Calculated properties

| Compound | Space group | System | Functional | Result | lab value |
|---|---|---|---|---|---|
| TaNiP | P-6m2 | on the lattice of HfNiP | DFT (r2SCAN) | DOS near EF (about ±0.2 eV) 0.179 states/eV per atom; mean Fermi speed 3.386 10⁵ m/s; largest on-site spin moment 0.000 μ_B; isotropically averaged Drude plasma energy 1.716 eV; c-axis Drude plasma frequency 1.880 eV; direction-averaged ρλ 62.55 10⁻¹⁶ Ω m² | - |
| potassium yttrium tetrafluoride | No. 123 | - | DFT (r2SCAN) | mean atomic volume 15.1 Å3/atom | KYF4 (P32): volume 15.83 Å³/atom (293 K, diffraction) |